An atomically thin sheet of MoTe₄Br (+2% in-plane uniaxial strain perpendicular to the shortest lattice vector, other dimensions fixed) was studied in HSE06@PBE, where its calculated direct band gap equals 1.650 eV.

ordered PbS₀.₅Se₀.₅ in P3m1 was studied in PBEsol+U, where its calculated direct band gap equals 1.053 eV. Experimentally, PbS0.5Se0.5 (alloy, Fm-3m) has a band gap of 0.33 eV (300 K).

Within PBE+SOC, anduoite (RuAs₂) is found to have a calculated direct band gap of 0.776 eV.

MoWSe₃Te in P3m1 (-3.6% (0001) biaxial strain, out-of-plane dimension fixed) was studied in r2SCAN+D3(BJ), where its calculated direct band gap equals 1.251 eV.

Within GW (G0W0@PBE), 2H delafossite AlCuO₂ ((0001)-plane biaxial strain: +1.2%) is found to have a calculated direct band gap of 3.080 eV.

ZrAl₆SrO₁₂ in C2 (-3% (100) biaxial strain, out-of-plane dimension fixed) was studied in HSE06@PBE, where its calculated direct band gap equals 5.877 eV.

Within LAK, Ti₂La₃N₃O₄ in I4̄m2 ((001)-plane biaxial strain: -1.5%) is found to have a calculated direct band gap of 1.682 eV.

TiO2(B) in C2/m was studied in GW (G0W0@PBE), where its calculated direct band gap equals 4.663 eV. In the lab, TiO2 (anatase, I41/amd) shows a smallest direct gap of 3.98 eV (experiment quoted from earlier work).

Within PBEsol, InAl3O6 in Cm (+2.4% biaxial strain in the (010) plane) is found to have a calculated direct band gap of 3.138 eV.

SnPbCSe in R3m (at 2 GPa) was studied in PBE, where its calculated direct band gap equals 0.768 eV.

NbVRb₂O₆ in Fm3̄m was studied in HSE06, where its calculated direct band gap equals 1.628 eV.

AlGa₂ScO₆ in Cm (at 5 GPa) was studied in GLLB-SC, where its calculated direct band gap equals 5.416 eV.

Li2GeO3 in Cmc21 (-0.8% biaxial strain in the (001) plane) was studied in HSE06@PBE, where its calculated direct band gap equals 5.622 eV. Experimentally, unstrained Li2GeO3 (Cmc21) has an optical gap of 6.0 eV.

TiAsCl in P3m1 (+3% biaxial strain in the (0001) plane) was studied in PBE+D3(BJ), where its calculated direct band gap equals 0.970 eV.

ordered Mg₀.₅Zn₀.₅O in R3m ((101̄0)-plane biaxial strain: +1%) was studied in PBE0@PBE, where its calculated direct band gap equals 4.006 eV. Measurements on Mg0.5Zn0.5O (alloy, P63mc) find a band gap of 4.5 eV (film).

Within HSE06@PBE, ZnCaSSe in P3m1 is found to have a calculated direct band gap of 2.922 eV.